{"formula": "NaCl-type uranium nitride", "observed": "ordered moment = 0.75 μB (NaCl type, for U, extrapolated to 0 K, neutron diffraction)", "xc": "MS2", "spin contribution to the U magnetic moment [μB]": 1.02}
{"formula": "silver chromate", "sg": "Pnma, #62", "observed": "a = 10.065, b = 7.013, c = 5.538 Å (powder X-ray diffraction, on the paper's own axes)", "xc": "HSE06", "lattice parameter a [angstrom]": 10.248, "unit-cell parameter b [angstrom]": 6.993, "c [angstrom]": 5.657}
{"formula": "CeCo3B2", "sg": "P6/mmm", "xc": "rev-vdW-DF2", "E_f [eV per atom]": -0.5}
{"formula": "Rh2TiSn", "sg": "I4/mmm", "xc": "SCAN", "cell volume per atom [A^3/atom]": 15}
{"formula": "beta-ferrous sulfate", "observed": "FeSO4 (orthorhombic, Cmcm): ordered moment = 4.1 μB (for Fe, 4.2 K)", "xc": "optB86b-vdW", "spin contribution to the Fe magnetic moment [μB]": 3.31}
{"formula": "orthorhombic copper germanate", "sg": "Pmma, #51", "observed": "electronic permittivity = 3 (along y, axis labelled y in source)", "xc": "HSEsol", "high-frequency dielectric constant ε∞": 3.38}
{"formula": "Rh3Th", "sg": "Pm-3m, #221", "observed": "volume = 17.73 Å³/atom (diffraction)", "xc": "vdW-DF2", "cell volume per atom [A^3/atom]": 19}
{"formula": "scheelite-type lithium gadolinium fluoride", "xc": "B3LYP", "C33 [GPa]": 151, "C44 [GPa]": 38.3, "C66 [GPa]": 28.5}